Calculated properties

When AgCu3Ni2Sn2 [Pmm2, orthorhombic] ([100] axis strained uniaxially by +1.5%) is calculated with DFT-r2SCAN, the cell volume per atom is 14 A^3/atom.
When boron nitride [P-6m2, hexagonal] is calculated with GFN1-xTB (tight binding), the lowest ω_opt(Γ) (< 0 if imaginary) is 10.16 cm^-1.
When ScAlIn2O6 [R3, rhombohedral] (under biaxial strain of +1.2% in the (10-10) plane) is calculated with DFT-r2SCAN, the cell volume per atom is 11 A^3/atom.
When ordered HfS0.5Se1.5 [P3m1, trigonal] is calculated with r²SCAN+D3(BJ)+SOC, the computed bandgap is 0.6 eV. In the lab, HfS0.5Se1.5 (alloy, P-3m1) shows a band gap of 1.35 eV (300 K, optical absorption edge).
When K3PBr6 [Fm-3m] (at 1 GPa) is calculated with DFT-PBE, the cell volume per atom is 35 A^3/atom.
When MgPb3S2Se2 [Cm, monoclinic] is calculated with DFT (LDA), the E_f is -0.8 eV per atom.
We ran DFT-r2SCAN on RhSn [P213] (+0.5% uniaxial strain along [110]) and found that its E(ε) − E(0) is 0.191 meV per atom and its uniaxial normal stress (compression negative) is 0.818 GPa.
When LaBiAl2O6 [I-42m, tetragonal] ([100] axis strained uniaxially by -0.75%) is calculated with DFT (LDA) (remark: doubtful), the m_h* (harmonic average over directions) is 1.394 mₑ.
When cubic germanium telluride [Fm-3m, cubic] is calculated with MACE-MPA-0 (machine-learned potential), the incompressibility is 49 GPa. When GeTe (R3m) is measured, the bulk modulus is 36.7 GPa (resonant ultrasound spectroscopy at room temperature).
When Ti2Mo2CN3 [P3m1, trigonal] (uniaxial strain ∥ [0001]: -1.5%, transverse dimensions constant) is calculated with rev-vdW-DF2 (remark: doubtful), the density of states within about 0.2 eV of the Fermi energy is 0.650 states/eV per atom, the spin polarization near the Fermi level is -8.37 % and the highest spin moment of any atom is 0.337 μ_B.
When W2TaReS8 [P-6m2] is calculated with r²SCAN+D3(BJ), the density of states within about 0.4 eV of the Fermi energy is 0.313 states/eV per atom, the spin polarization near the Fermi level is 22.27 % and the highest spin moment of any atom is 0.476 μ_B.
When an ultrathin sheet of WSSe (uniaxial strain of +2% parallel to the shortest primitive vector) is calculated with vdW-DF-C09, the computed bandgap is 1.7 eV.
We ran DFT-HSE06 on SbNbO4 [Pnna] and found that its computed bandgap is 3.7 eV. As measured, SbNbO4 (Pna21) has a band gap of 3.1 eV (powder).
When HgMn2SeTe2 [P3m1, trigonal] is calculated with DFT-PBEsol (remark: not the ground state), the E_f is 0.0 eV per atom.
When bismuth ferrite [R3c, rhombohedral] (+1% (0001) biaxial strain, out-of-plane dimension fixed) is calculated with DFT-PBE (remark: not the ground state), the density of states within about 0.2 eV of the Fermi energy is 0.547 states/eV per atom, the spin polarization near the Fermi level is -48.83 % and the highest spin moment of any atom is 3.629 μ_B. Measurements on unstrained BiFeO3 (perovskite, R3c) find an ordered moment of 3.7 μB (for Fe, neutron diffraction).
When MgBrI [P3m1, trigonal] ([11-20] axis strained uniaxially by -0.8%) is calculated with PBE+D3(BJ), the E(ε) − E(0) is 0.325 meV per atom and the uniaxial normal stress (compression negative) is -0.405 GPa.
When InAlO3 [Cm, monoclinic] (under biaxial strain of -3% in the (001) plane) is calculated with MACE-MPA-0 (machine-learned potential), the E(ε) − E(0) is 8.381 meV per atom and the ⟨σ_∥⟩ (tension positive) is -4.461 GPa.
When CsCuVN2 [P-4m2, tetragonal] is calculated with DFT-PBEsol, the total magnetic moment per atom is 0.1 μ_B/atom.
We ran PBE+U on Cu2NiCrF7 [Imma, orthorhombic] and found that its computed E_g sampled on the k-grid (possibly larger than the full-zone gap, set to 0 when less than 0.1 eV) is 0.00 eV.
We ran r²SCAN+D3(BJ) on ordered In0.5Ga0.5S0.125Se0.875 [Pm, monoclinic] (uniaxial strain ∥ [010]: +2.4%, transverse dimensions constant) and found that its CBM effective mass is 0.14 mₑ.
When Ba4AlFeNb2O12 [Amm2, orthorhombic] ([010] axis strained uniaxially by +4.5%) is calculated with vdW-DF-cx, the total magnetic moment per atom is 0.2 μ_B/atom.
We ran vdW-DF-C09 on ordered GeTe0.5Se0.5 [Pmc2_1, orthorhombic] and found that its computed E_g^dir is 0.442 eV.
We ran DFT (LDA) on ordered Sc0.5In0.5N [R-3m, rhombohedral] (under biaxial strain of -3.6% in the (0001) plane) (remark: without LO-TO splitting) and found that its top zone-centre optical mode is 639 cm^-1.
When HoEu2Co8Al [P63/mmc] is calculated with PBE+U, the cell volume per atom is 15 A^3/atom.
When Pb2SnTiO6 [R3m, rhombohedral] is calculated with DFT-HSE06, the computed E_g^dir is 3.843 eV.
When NbMoN2 [P-3m1] is calculated with SevenNet-l3i5 (machine-learned potential), the incompressibility is 246 GPa.
When LiZnF3 [Cmcm, orthorhombic] (external pressure of 16 GPa) is calculated with PBE0@PBE, the computed bandgap is 8.1 eV.
When Ta3Cr3Ga2 [Pmm2, orthorhombic] is calculated with DFT-r2SCAN (remark: doubtful), the computed bandgap is 0.0 eV.
When hexagonal cesium magnesium chloride is calculated with HSE03, the computed E_g^dir is 6.207 eV. When CsMgCl3 (P63/mmc) is measured, the band gap is 8.5 eV.
When RuSi2 [Fm-3m, cubic] (with the lattice vectors of NiSi2) is calculated with DFT-PBE, the lowest ω_opt(Γ) (< 0 if imaginary) is 339.2 cm^-1.
We ran MACE-MPA-0 (machine-learned potential) on CaCdC2O6 [R-3, rhombohedral] and found that its cell volume per atom is 12 A^3/atom.
We ran DFT (LDA) on a sheet of MgZnPI (+3% uniaxial strain in its plane, at right angles to a shortest lattice vector, other dimensions held) and found that its lowest ω_opt(Γ) (< 0 if imaginary) is 26.84 cm^-1.